SnGeSb₄Te₈ (space group C2/m, #12) ((100) in-plane biaxial strain of -1%) was studied in rev-vdW-DF2, where its volume equals 31.6 Å³/atom.

La4Hf3O12 (space group R-3) was studied in PBE, where its volume equals 13.9 Å³/atom.

γ-TiH (space group P42/mmc) (+1.2% biaxial strain in the (001) plane) was studied in MACE-MPA-0 (machine-learned potential), where its volume equals 10.0 Å³/atom.

CuSn₂SbF₈ (space group P4mm, #99) was studied in rev-vdW-DF2, where its volume equals 14.7 Å³/atom.

PbSi₄C₃Ge₂ (space group P3m1, #156) was studied in rVV10, where its volume equals 15.8 Å³/atom.

Within r2SCAN, MgZnO₂ (space group R3m, #160) ((0001) in-plane biaxial strain of -1.2%) is found to have a volume of 11.6 Å³/atom.

ZnAl₂SiO₆ (space group P-3m1, #164) (at p = 3 GPa) was studied in MACE-MPA-0+D3(BJ) (machine-learned potential), where its volume equals 9.9 Å³/atom.

Within MACE-MPA-0 (machine-learned potential), HfZrSe₄ (space group I-4m2, #119) (at p = 1.5 GPa) is found to have a volume of 26.0 Å³/atom.

Nb₃VSe₆ (space group P6₃22, #182) was studied in PBEsol, where its volume equals 19.4 Å³/atom.

In₂Ga₃Al₃N₈ (space group Pm, #6) ((001) in-plane biaxial strain of -1%) was studied in PBEsol, where its volume equals 11.8 Å³/atom.

Within PET-MAD-S 1.6 (machine-learned potential), SrZrPt4 (space group F-43m) (+0.75% biaxial strain in the (110) plane) is found to have a volume of 18.6 Å³/atom.

Within MACE-MPA-0 (machine-learned potential), NbMoRuCo (space group Pmmm, #47) ((001) in-plane biaxial strain of -2.4%) is found to have a volume of 14.3 Å³/atom.

Within PBE, In₂GaSb₃ (space group Cmc2₁, #36) is found to have a volume of 34.2 Å³/atom.

Zn2Ag2AlAs (space group P4mm) was studied in PET-OMAD-S (machine-learned potential), where its volume equals 16.9 Å³/atom.

Within PET-MAD-S 1.6 (machine-learned potential), TaNbP₂ (space group Pmm2, #25) (-0.8% [010] uniaxial strain) is found to have a volume of 15.8 Å³/atom.

HfZr₂TiO₈ (space group P2, #3) was studied in PBEsol, where its volume equals 13.4 Å³/atom.

SrCaHf₂O₆ (space group I-42m, #121) was studied in PBE, where its volume equals 13.6 Å³/atom.

Within PBEsol, WMoSi₄ (space group P2, #3) ((010) in-plane biaxial strain of +0.8%) is found to have a volume of 13.4 Å³/atom.

Within PET-OMAD-S+D3(BJ) (machine-learned potential), α-quartz SiO2 (space group P3221) (+1% biaxial strain in the (0001) plane) is found to have a volume of 12.6 Å³/atom. As measured, unstrained SiO2 (P3221) has a volume of 12.56 Å³/atom (298 K, diffraction).

Within PBE, Sr2NbTiO6 (space group P4/mmm) (+0.8% uniaxial strain along [001]) is found to have a volume of 12.9 Å³/atom.

Within PET-OMAD-S+D3(BJ) (machine-learned potential), MoSTe (space group R3m, #160) (at p = 4 GPa) is found to have a volume of 18.2 Å³/atom.

TiWTaC3 (space group P3m1) (-1% biaxial strain in the (0001) plane) was studied in PET-MAD-S 1.6 (machine-learned potential), where its volume equals 10.4 Å³/atom.

Within PET-OMat-S+D3(BJ) (machine-learned potential), ScGa₃O₆ (space group Cm, #8) ((001) in-plane biaxial strain of +1%) is found to have a volume of 11.5 Å³/atom.

Within r2SCAN, TaNb₃C₄ (space group C2/m, #12) (at p = 1.5 GPa) is found to have a volume of 11.2 Å³/atom.

Within PET-OMat-S (machine-learned potential), epsilon-Ag₃Sn (space group Pmmn, #59) (+0.75% [100] uniaxial strain) is found to have a volume of 19.5 Å³/atom. Experiment gives unstrained Ag3Sn (Pmmn) a volume of 18.49 Å³/atom (diffraction).

GeSSe (space group P3m1, #156) was studied in r2SCAN+rVV10, where its volume equals 21.3 Å³/atom.

TiSiGe (space group C2/m, #12) was studied in LDA, where its volume equals 14.5 Å³/atom.

Within PET-OMAD-S (machine-learned potential), Rb2Au2Ti2PN3 (space group Fmm2) is found to have a volume of 23.4 Å³/atom.

In₄AsN₃ (space group P-43m, #215) (+2.25% [111] uniaxial strain) was studied in PBE, where its volume equals 19.1 Å³/atom.

Within MACE-MPA-0 (machine-learned potential), ScGa₂AlO₆ (space group P4/mmm, #123) (at p = 9 GPa) is found to have a volume of 11.2 Å³/atom.

Within PBE, Zr₂TiSiO₈ (space group I-4m2, #119) ((001) in-plane biaxial strain of +1%) is found to have a volume of 12.0 Å³/atom.

ThCr2Si2-type PrCo₂Si₂ (space group I4/mmm, #139) ((001) in-plane biaxial strain of +0.8%) was studied in PBE, where its volume equals 15.4 Å³/atom.